First-principles data

With DFT (PBEsol), we obtain for a Ti-for-vanadium substitution (Ti_V) in VRuCoGa in F-43m (1 of 8 replaced) a lattice constant a of 5.840 Å, a mean distance from the doped site to its 8 nearest neighbours of 2.553 Å and a change in volume per atom of 0.438 %.
Calculations on a Si-for-P substitution (SiP) (site 2 of 2) in B7N5P2 in R3m (x_Si = 12.5%) with DFT (PBEsol) yield a density of states within about 0.4 eV of the Fermi level of 0.075 states/eV per atom.
With DSH, we obtain for a Bi-for-As substitution (BiAs) in ordered BeSn0.5Si0.5As2 in I-4 (x_Bi = 12.5%) a calculated widest gap near the Fermi level of 0.948 eV and a calculated gap between filled and empty levels of 0.948 eV.
Calculations on a neutral vacancy on the O sublattice (VO) (next to 3 Cr and 2 Mg) in CaTi2O4-type MgCr2O4 (periodic cell with 42 atoms) with HSE12s (remark: not the ground state) yield a calculated widest gap near the Fermi level of 1.889 eV, a calculated gap between filled and empty levels of 1.889 eV, a net spin moment of the cell of 36 μB and a largest spin moment on one atom of 2.929 μB. As measured, MgCr2O4 (Fd-3m) has a band gap of 2.98 eV (nanostructure).
With SG4, we obtain for a (001)-oriented surface of MgIrO4 in P2_1/c (5.0 Å thick layer) a density of states within about 0.2 eV of the Fermi level of 0.855 states/eV per atom.
Calculations on the (010) surface of Hf2CuGe in P21/m (11.2 Å film) with DFT (PBEsol) yield a surface energy of 2.16 J/m2.
Calculations on the (100) surface of Zn2NBr in Pna21 (12.4 Å film) with DFT (PBEsol) yield an ionization energy of 5.71 eV.
Calculations on a Sc-for-Al substitution (ScAl) in chalcopyrite AgAlSe2 in I-42d (1 of 10 replaced) with r2SCAN+rVV10 yield a substitution energy of -1.52 eV.
With HSEsol, we obtain for a (100)-oriented surface of Zr3Fe in Cmcm (8.1 Å thick layer) (remark: doubtful: it includes the strain energy of another functional's geometry) a surface energy of 1.36 J/m2.
Calculations on InBN2 in I-42d with HSEsol (remark: doubtful) yield a hole mass (harmonic mean over directions) of 0.520 m_e.
Calculations on a (110)-oriented surface of Ti2NbIn in Fm-3m (9.2 Å thick layer) with DFT-LDA yield a calculated band gap of 0.00 eV.
With DFT (PBEsol), we obtain for LaPdSi in I41md (remark: without LO-TO splitting) a highest zone-center phonon frequency of 324 cm-1.
Calculations on a Cl-for-S substitution (Cl_S) in 1T-VS2 in P-3m1 (1 of 18 replaced) with rVV10 yield a substitution energy of -0.94 eV.
With r2SCAN meta-GGA, we obtain for an Ag-for-Ga substitution (AgGa) in wurtzite GaAs in P6_3mc (1 of 18 replaced) a calculated widest gap near the Fermi level of 0.675 eV and a calculated gap between filled and empty levels of 0.000 eV. As measured, undoped GaAs (phase not stated) has a band gap of 1.42 eV (298 K, direct, high purity).
Calculations on a (110)-oriented surface of KSrRhH6 in F-43m (5.4 Å thick layer) with DFT (PBEsol) yield a surface energy of 0.36 J/m2.
With PET-OMat-S (machine-learned potential), we obtain for a neutral vacancy on the Zn sublattice (VZn) (5-fold site) in Ca2Ag4Zn3Al in P-4m2 (30-atom host supercell, chemical potentials taken from the elemental phases) a formation energy of 0.64 eV.
Calculations on a P-for-N substitution (PN) (next to 3 Al and 1 Sc) in ScGaAlN3 in P6_3mc (1 of 18 replaced) with r2SCAN meta-GGA yield a lattice constant a of 3.296 Å, a lattice constant c of 15.89 Å, a mean distance from the doped site to its 4 nearest neighbours of 2.383 Å and a change in volume per atom of 3.429 %.
Calculations on a (001)-oriented surface of FeRh4 in I4/mmm (9.2 Å thick layer) with r2SCAN meta-GGA (remark: not the ground state; doubtful) yield a work function of 5.15 eV.
Calculations on a (110)-oriented surface of Pd2AuSn4 in C2/m (7.5 Å thick layer) with SG4 (remark: doubtful: it includes the strain energy of another functional's geometry) yield a surface energy of 0.76 J/m2.
With DFT (PBEsol), we obtain for a (11-20)-oriented surface of SrMgZn2Ge2 in P-3m1 (6.4 Å thick layer) a surface energy of 0.84 J/m2.
Calculations on a Cl-for-S substitution (ClS) in Cs2PdS2 in Immm (1 of 14 replaced) with DFT (PBEsol) yield a calculated gap between filled and empty levels of 0.139 eV.
Calculations on a neutral interstitial B atom (B_i) in MgAu2Sn in P4/mmm (periodic cell with 32 atoms) with r2SCAN meta-GGA yield a largest shift of a host atom of 0.310 Å.
With HISS, we obtain for the (101) surface of PtGaSi in P4/nmm (10.1 Å film) (remark: doubtful) a density of states within about 0.2 eV of the Fermi level of 0.387 states/eV per atom.
Calculations on a vanadium-for-In substitution in D022 Pd3In (1 of 8 replaced) with HSE06 hybrid DFT (remark: doubtful: it includes the strain energy of another functional's geometry) yield a substitution energy of 0.90 eV.
Calculations on a (110)-oriented surface of FeZn in P4/mmm (7.1 Å thick layer) with DFT (PBEsol) yield a surface energy of 1.91 J/m2.
Calculations on an Ag-for-Ni substitution (AgNi) in CuAl2-type Ta2Ni in I4/mcm (1 of 8 replaced) with r2SCAN meta-GGA yield a lattice constant a of 6.241 Å, a lattice constant c of 4.859 Å, a mean distance from the doped site to its 10 nearest neighbours of 2.676 Å and a change in volume per atom of 2.034 %.
Calculations on a neutral vacancy on the Br sublattice (VBr) in Cs2BrClF2 in I4mm (periodic cell with 30 atoms) with DFT (PBEsol) yield a net spin moment of the cell of 1 μB and a largest spin moment on one atom of 0.503 μB.
With HISS+SOC, we obtain for a slab cut parallel to the (100) plane of ordered Ca3Ga0.5Al0.5 (thickness ≈ 13 Å, indexed as {110} in the underlying tetragonal cell, Cd substituted for the outermost Al) a work function of 2.97 eV.
With DFT (PBEsol), we obtain for a Ni-for-Au substitution (NiAu) (next to 6 Ga and 3 Sc) in ScAuGa in P31m (1 of 9 replaced) a density of states within about 0.4 eV of the Fermi level of 0.348 states/eV per atom.
Calculations on Sr2InAu3Sn4 in P-4m2 with r2SCAN meta-GGA (remark: doubtful: the k-mesh, or the interpolation on it, may be too coarse) yield a lattice constant a of 4.617 Å and a lattice constant c of 12.09 Å.
With PET-OMat-S (machine-learned potential), we obtain for a (100)-oriented surface of La2Sc2Sb2P in I4/mmm (7.2 Å thick layer) a surface energy of 0.69 J/m2.
With AM05, we obtain for MgSnIn4S8 in R3m a density of states within about 0.4 eV of the Fermi level of 0.182 states/eV per atom.